Calculated properties

| formula | symmetry | system | theory | remark | computed direct band gap [eV] | expt. |
|---|---|---|---|---|---|---|
| 3R graphite (C) | - | under biaxial strain of +1.5% in the (0001) plane, other dimensions fixed | LDA (VWN) | doubtful: the gap is so narrow that the bands may be crossed or inverted | 0.015 | unstrained C (diamond, Fd-3m): smallest direct gap 7.3 eV (Γ25'v to Γ15c) |
| Ag1 Li5 O2 S1 | P4/mmm | [100] axis strained uniaxially by -1.5% | PBE0@PBE | - | 4.256 | - |
| Al4 S1 Se1 Te2 | P3m1 | lattice fixed to that of Ga₄Te₂SeS | HSE06@PBE | - | 1.683 | - |
| Al2O3 | C2/m | on the lattice of Ga2O3 | HSE06@PBE | - | 5.651 | unstrained Al2O3 (α, R-3c): band gap 8.7 eV (single crystal) |
| Ge1 Se1 Sn1 Te1 | - | ultrathin sheet | rev-vdW-DF2 | - | 0.709 | - |
| Ge4 S1 Se2 Te1 | Pm | - | rSCAN | - | 0.791 | - |
| Al1 In1 N3 Sc1 | Imm2 | [001] axis strained uniaxially by +0.8% | DFT-PBEsol | - | 2.016 | - |
| Pb1 S3 Zr1 | Pnma | biaxially strained by -3.6% in the (010) plane | DFT-HSE06 | - | 2.025 | - |
| B2AlP2As | P3m1 | - | HSE06@PBE | - | 2.364 | - |
| Ge1 Hf1 O8 Ti2 | P2 | under biaxial strain of +2.4% in the (001) plane, other dimensions fixed | DFT-PBEsol | - | 2.662 | - |
| ordered In₀.₂₅Ga₀.₇₅N | P6₃mc | [11̄00]–[0001] shear strain: +2.25% | PBE0@PBE | - | 2.911 | In0.25Ga0.75N (alloy, P63mc): band gap 2.55 eV (film, 105 nm, 295 K, optical transmission) |
| Mg1 O4 Sn3 | Cm | [001] axis strained uniaxially by -1.2% | PBE0@PBE | - | 2.629 | - |
| Ga4 In1 N6 Y1 | P3m1 | biaxially strained by -0.5% in the (0001) plane | DFT-PBEsol | - | 0.753 | - |
| Bi4 Ge1 Te7 | P3̄m1 | biaxially strained by +1% in the (0001) plane | HSE06@PBE | doubtful: the step to a band edge, which was taken from another method's bands, may not hold here | 0.587 | unstrained Bi4 Ge1 Te7 (P-3m1): band gap 0.22 eV (0 K, intrinsic conductivity against temperature) |
| As2 Sr1 Zn2 | P3̄m1 | lattice fixed to that of SrZn₂P₂ | PBE+rVV10L | - | 0.601 | - |
| Al4 As2 P1 Sb1 | Pmm2 | [001] axis strained uniaxially by -1% | PBE+D3(BJ) | - | 0.949 | - |
| Ge1 O2 Pb1 | Cm | under 1 GPa | DFT (LDA) | - | 1.462 | - |
| cubic perovskite RbCdCl₃ | - | lattice fixed to that of CsCdCl₃ | DFT-HSE06 | - | 3.232 | - |
| O6 Pb1 Sr2 Zr1 | I4/m | - | HSE06@PBE | - | 4.008 | - |
| Mg2PBr | R3m | on the lattice of Mg2AsBr | DFT (LDA) | - | 0.228 | - |
| Al1 As3 In2 | P3m1 | lattice fixed to that of In₂AlP₃ | DFT-HSE06 | - | 1.494 | - |
| 3C-SiC | F4̄3m | uniaxially strained by +2.4% along [001], zero transverse strain | GW (G0W0 from LDA) | - | 5.666 | unstrained SiC (cubic, F-43m): smallest direct gap 6.0 eV (300 K) |
| Al1 Ga1 O3 | R3̄c | - | DFT-PBE | - | 2.871 | Al1 Ga1 O3 (alloy, R-3c): band gap 6.45 eV (film, XPS energy-loss onset) |
| ScInN2 | P4/mmm | +0.5% uniaxial strain along [110] | DFT-r2SCAN | - | 1.293 | - |